CuPt-ordered Ga0.5Al0.5As, pressurized to 2 GPa by GFN1-xTB (tight binding) (remark: without LO-TO splitting) -> maximum zone-center phonon frequency (no LO-TO splitting) 342 cm-1
delta-WN (space group P-6m2) by DFT-PBEsol (remark: without LO-TO splitting) -> maximum zone-center phonon frequency (no LO-TO splitting) 483 cm-1
alpha-gallia, +2% biaxial strain in (0001), no Poisson relaxation by GFN1-xTB (tight binding) (remark: without LO-TO splitting) -> maximum zone-center phonon frequency (no LO-TO splitting) 510 cm-1; vs observed: Ga2O3 (corundum, R-3c): highest zone-centre phonon 686.7 cm⁻¹ (film, Raman scattering)
MnFe3Pt4 (space group I4/mmm, tetragonal) by PET-OMat-S (machine-learned potential) (remark: not the ground state; without LO-TO splitting) -> maximum zone-center phonon frequency (no LO-TO splitting) 239 cm-1
Li2Ta2P3Cl3 (space group Amm2) by MACE-MPA-0 (machine-learned potential) (remark: doubtful: it relaxed to a cell whose proportions differ from the given one's by over 8%; without LO-TO splitting) -> maximum zone-center phonon frequency (no LO-TO splitting) 376 cm-1
ordered Hf0.5Zr0.25Ti0.25S2 (space group P2/m, monoclinic) by r2SCAN+rVV10 (remark: without LO-TO splitting) -> maximum zone-center phonon frequency (no LO-TO splitting) 344 cm-1
GaAl2AsSb2 (space group Imm2, orthorhombic), pressurized to 1.5 GPa by DFT-PBEsol (remark: without LO-TO splitting) -> maximum zone-center phonon frequency (no LO-TO splitting) 358 cm-1
CuPt-ordered GaP0.5As0.5 by PET-OMat-S+D3(BJ) (machine-learned potential) (remark: without LO-TO splitting) -> maximum zone-center phonon frequency (no LO-TO splitting) 352 cm-1
AlBN2 (space group R3m), +1% biaxial strain in the (0001) plane, other dimensions held by PET-MAD-S 1.6 (machine-learned potential) (remark: without LO-TO splitting) -> maximum zone-center phonon frequency (no LO-TO splitting) 1039 cm-1
Al2NP (space group R3m, rhombohedral), sheared by +2.25% between the [0001] and [1-100] axes by MACE-MPA-0+D3(BJ) (machine-learned potential) (remark: without LO-TO splitting) -> maximum zone-center phonon frequency (no LO-TO splitting) 653 cm-1
BaMnSn2 (space group I4/mmm, tetragonal) by PET-OMat-S (machine-learned potential) (remark: without LO-TO splitting) -> maximum zone-center phonon frequency (no LO-TO splitting) 208 cm-1
ordered AlP0.25As0.5Sb0.25 (space group Pm, monoclinic), (010) biaxial strain, ε = -0.75% by GFN1-xTB (tight binding) (remark: without LO-TO splitting) -> maximum zone-center phonon frequency (no LO-TO splitting) 431 cm-1
ordered Zn2Ge0.5Si0.5O4 (space group I-4, tetragonal) by MACE-MPA-0 (machine-learned potential) (remark: without LO-TO splitting) -> maximum zone-center phonon frequency (no LO-TO splitting) 836 cm-1
Ir2Pd (space group I4/mmm, tetragonal), ε_[001] = -4.5%, uniaxial by PET-MAD-S 1.6 (machine-learned potential) (remark: without LO-TO splitting) -> maximum zone-center phonon frequency (no LO-TO splitting) 207 cm-1
InGaPSb (space group P2221), on the lattice of InGaAsSb by MACE-MPA-0 (machine-learned potential) (remark: without LO-TO splitting) -> maximum zone-center phonon frequency (no LO-TO splitting) 275 cm-1
cubic CsSnBr3 (space group Pm-3m), +1% uniaxial strain along [110] by PBE+D3(BJ) (remark: without LO-TO splitting) -> maximum zone-center phonon frequency (no LO-TO splitting) 52 cm-1